Calculated properties

DFT (r2SCAN) gives NaLiCO3 [P-6] a magnetic moment of 0.00 μB/atom.
r²SCAN+rVV10 gives TlIrTeBr2 [C2/m] an atomic volume of 27.5 A^3/atom.
hybrid DFT (HSE06) predicts that Fr2AgAsBr6 [P4mm] has a calculated direct gap E_g^dir of 0.71 eV.
r²SCAN+rVV10 gives FeTa2S6 [Cm] a formation energy per atom of -0.95 eV per atom.
DFT (r2SCAN) gives FeNiGe [P-62m] a ρ_calc of 8.20 g/cm^3, a formation energy with respect to competing phases of 87 meV per atom, a cohesive energy of the solid of 4.50 eV per atom and an electronic DOS g(E_F) of 0.41 per eV per atom.
DFT-PBE predicts that Na2ZnGe [Cmcm] has an atomic volume of 23.7 A^3/atom. When it is measured, the volume is 23.45 Å³/atom (167 K, diffraction).
DFT (r2SCAN) predicts that ordered K0.5Na0.5CdP [Pnnm] has a formation energy per atom of -0.42 eV per atom.
hybrid DFT (HSE06) gives B2O3 [P-4n2] an atomic volume of 13.1 A^3/atom. Experimentally, B2O3 (P3121) has a volume of 9.05 Å³/atom (diffraction).
DFT (r2SCAN) predicts that Eu2AlGe2 [P4/mbm] has a ρ_calc of 6.74 g/cm^3, a formation energy with respect to competing phases of 72 meV per atom, a cohesive energy of the solid of 3.78 eV per atom and an electronic DOS g(E_F) of 0.88 per eV per atom.
DFT (r2SCAN) predicts that LiCa7 [Im-3m] has an atomic volume of 41.2 A^3/atom.
DFT (r2SCAN) predicts that NaCu4Se4 [P6_3/mmc] has a ρ_calc of 5.65 g/cm^3, a formation energy with respect to competing phases of 8 meV per atom, a cohesive energy of the solid of 3.36 eV per atom and an electronic DOS g(E_F) of 0.27 per eV per atom.
DFT-PBE gives Y2MgCrO6 [P2_1/c] a site magnetic moment (max.) of 1.66 μ_B, a μ_0M of 0.21 T, a modulus of the electron spin polarization P(E_F) of 100 % and an energy of the lowest non-ferromagnetic order relative to the ferromagnetic state of 29 meV per magnetic atom.
r²SCAN+D3 predicts that Li2HfTeO6 [R3] has a ρ_calc of 6.62 g/cm^3 and a formation energy with respect to competing phases of -12 meV per atom.
DFT-PBE gives Li2NiTiO4 [Imma] an atomic volume of 9.0 A^3/atom.
DFT (r2SCAN) gives HfPt5 [F-43m] a magnetic moment of 0.00 μB/atom.
r²SCAN+U+rVV10 predicts that Cs2MnI4 [P2_1/m] has a site magnetic moment (max.) of 4.49 μ_B, a μ_0M of 0.00 T and an energy of the lowest non-ferromagnetic order relative to the ferromagnetic state of -1 meV per magnetic atom.
DFT-PBE gives SrLaCrO4 [I4mm] an atomic volume of 13.4 A^3/atom.
G0W0 from HSE06 predicts that Ta4O7Cl5 [Cmmm] (start: HSE06) has a min. E_g^dir (G0W0, HSE06 start) of 3.06 eV and a difference between the lowest direct and fundamental band gaps (E_dir − E_g) from G₀W₀ on top of HSE06 of 0.10 eV.
DFT (r2SCAN) predicts that V2ReN2 [I4/mmm] has an atomic volume of 9.8 A^3/atom.
hybrid DFT (HSE06) predicts that Be4ReN5 [I-4] has a calculated electronic band gap of 3.16 eV.
r²SCAN+rVV10 predicts that Rb2V2O3S2 [C2/m] has a calculated electronic band gap of 0.00 eV.
a learned potential, on a structure that the potential relaxed and DFT didn't predicts that Na5ZrB3O9 [P1] has a V_MLIP (MLIP-relaxed geometry, not DFT-relaxed) of 12.15 A^3/atom, an E_f (MLIP energy and geometry, not DFT-relaxed) of -2.599 eV per atom and a machine-learned force field energy above the hull of competing phases (MLFF-optimised geometry, not optimised by DFT) of 53 meV per atom.
DFT-PBE gives NdMg3 [R-3m] (spin-paired calculation) an atomic volume of 26.5 A^3/atom. When NdMg3 (Fm-3m) is measured, the volume is 25.23 Å³/atom (diffraction).
r²SCAN+rVV10 gives Ta4C2PCl [R-3m] a magnetic moment of 0.00 μB/atom.
DFT-PBE predicts that Be4P2O5F8 [C2] has a ρ_calc of 1.40 g/cm^3, a formation energy with respect to competing phases of -9 meV per atom and a cohesive energy of the solid of 5.28 eV per atom.
r²SCAN+rVV10 predicts that CsAgBr2 [I-4m2] has a formation energy per atom of -1.23 eV per atom.
r²SCAN+U gives MgV2O6 [C222] an atomic volume of 19.1 A^3/atom. As measured, MgV2O6 (C2/m) has a volume of 11.28 Å³/atom (diffraction).
DFT (r2SCAN) gives Ti2NbRu [P4/mmm] a ρ_calc of 7.54 g/cm^3, a formation energy with respect to competing phases of 37 meV per atom, a cohesive energy of the solid of 5.90 eV per atom and an electronic DOS g(E_F) of 0.81 per eV per atom.
DFT-PBE gives Cs3LuCl6 [P2_1/c] an atomic volume of 39.2 A^3/atom.
DFT (r2SCAN) predicts that Ca2MnOsO6 [P2_1/m] has an atomic volume of 11.3 A^3/atom.
DFT (r2SCAN) gives Ba2FeSbO6 [R-3m] a formation energy per atom of -2.31 eV per atom.
DFT (r2SCAN) gives RbAs2F7 [C2/c] an atomic volume of 16.7 A^3/atom.